DFT results

* ZnS (space group P63mc), +1.6% biaxial strain in the (0001) plane: r2SCAN meta-GGA average volume per atom 20.0 Å³/atom [observed: unstrained ZnS (16-layer polytype, P63mc): volume 19.78 Å³/atom (diffraction)]
* γ-HMnO₂, P = 16 GPa: MACE-MPA-0 (machine-learned potential) average volume per atom 7.8 Å³/atom [observed: HMnO2 (P21/c) at ambient pressure: volume 8.45 Å³/atom (diffraction)]
* Co₈SiGe₃ (space group Imm2), P = 16 GPa: DFT (PBEsol) average volume per atom 10.3 Å³/atom
* Zn₂SiGeP₄ (space group Pc): PET-OMat-S+D3(BJ) (machine-learned potential) average volume per atom 19.2 Å³/atom